Simulation summary

Crystal  Symmetry  Case  Method  Remark  Result  expt.
cobalt antimonate  P$\bar{3}$1m, no. 162  -  LDA (VWN)  -  max. atomic spin moment m$_{s}$ 2.597 μ_B  CoSb2O6 (P42/mnm): ordered moment 3.3 μB (powder, for Co, neutron diffraction)
CsKMnCl4Br2  I-4m2  -  PBEsol+SOC  -  max. atomic spin moment m$_{s}$ 2.925 μ_B; largest orbital moment magnitude on any atom 0.005 μ_B  -
Cr$_{2}$VTiN$_{4}$  Pmmm, no. 47  -  HSE06  doubtful  max. atomic spin moment m$_{s}$ 2.728 μ_B  -
ScVO3  Pnma  +1% uniaxial strain along [010], other dimensions held  r2SCAN  -  max. atomic spin moment m$_{s}$ 1.596 μ_B; strain energy 0.873 meV/atom; uniaxial stress (+ tensile, − compressive) 2.704 GPa  -
Ni$_{3}$Mg$_{2}$B  P4$_{3}$32, no. 212  -  PBE  -  max. atomic spin moment m$_{s}$ 0.000 μ_B  -
RbRuO3  P21/c  on the lattice of KRuO3  r2SCAN  doubtful  max. atomic spin moment m$_{s}$ 0.643 μ_B  -
MnCu$_{2}$SiS$_{3}$Se  Cm, no. 8  at 7.5 gigapascals  r2SCAN0  -  max. atomic spin moment m$_{s}$ 4.474 μ_B  -
BiOsSr$_{2}$O$_{6}$  R$\bar{3}$, no. 148  cell parameters taken from Ba$_{2}$OsBiO$_{6}$  PBEsol+SOC  -  max. atomic spin moment m$_{s}$ 1.728 μ_B; largest orbital moment magnitude on any atom 0.135 μ_B  -
Zr5Mn4Ru  P4/mmm  on the lattice of Nb5Mn4Ru  LDA  -  max. atomic spin moment m$_{s}$ 0.000 μ_B  -
NiZnO$_{2}$  Pmmm, no. 47  -  PBEsol+SOC  -  max. atomic spin moment m$_{s}$ 1.299 μ_B; largest orbital moment magnitude on any atom 0.135 μ_B  -
orthorhombic copper germanate  Pmma, no. 51  [001]–[100] shear strain: +4.5%  r2SCAN+D3(BJ)  -  max. atomic spin moment m$_{s}$ 0.693 μ_B; shearing stress 1.246 GPa  -
Mn$_{2}$ScBa$_{3}$O$_{9}$  P$\bar{3}$m1, no. 164  -  HSE06  -  max. atomic spin moment m$_{s}$ 2.953 μ_B  -